Computed values

K2NiF4-type Sr₂CrO₄(001) surface, t_film = 6.3 Å; PBEsol; calculated band gap: 0.00 eV [experiment: Sr2CrO4 (I4/mmm): band gap = 0.3 eV (film, in-plane optical conductivity)]
Y2Pd2Pb (P4/mbm), neutral Pd-on-Pb antisite, 30-atom cell; r²SCAN; average displacement of first-nearest-neighbor atoms away from the defect site: -0.057 Å; maximum host-atom displacement: 0.092 Å